Calculated properties

Task: estimate the MACE-MPA-0 (machine-learned potential) result for trigonal CuRb2SbBr6 in P-3m1, #164.
Answer: volume 34.8 Å³/atom

Task: estimate the MACE-MPA-0 (machine-learned potential) result for MgZn2S3 in Cm (Imm2 order).
Answer: volume 21.2 Å³/atom

In experiments on NaNbO3 (R3c), the volume is 11.93 Å³/atom (84 K, diffraction).
Task: estimate the PET-OMat-S+D3(BJ) (machine-learned potential) result for N-phase sodium niobium oxide.
Answer: volume 12.2 Å³/atom

Task: estimate the r2SCAN+D3(BJ) result for monoclinic Ga2In6Te3Se5 in Pm, #6 (-1% (001) biaxial strain).
Answer: volume 30.3 Å³/atom